We ran DFT (r2SCAN) on ZrNbB4 (space group P6/mmm) and found that its clean-limit λL (r2SCAN, SOC-corrected where applicable) is 33 nm, its clean-limit coherence length (r2SCAN, with any SOC correction) is 2326 nm, its λ⟨ω²⟩ (r2SCAN, with any SOC correction) is 1032 meV², its logarithmic average phonon frequency ω_log in r2SCAN, including any spin-orbit correction is 40.0 meV and its thermodynamic critical magnetic field at 0 K is 3 mT.
When CaV₂O₆ (space group C2/m, #12) is calculated with DFT (r2SCAN), the bulk modulus B0 is 34 GPa. Experimentally, it has a bulk modulus of 49.1 GPa (powder, high-pressure synchrotron X-ray diffraction).
We ran evGW0 on Zn₂Al₂S₅ (space group C2, #5) and found that its calculated band gap is 4.83 eV.
When WRh₆Sn (space group P4/mmm, #123) is calculated with DFT (r2SCAN), the ΔHf is -0.33 eV per atom.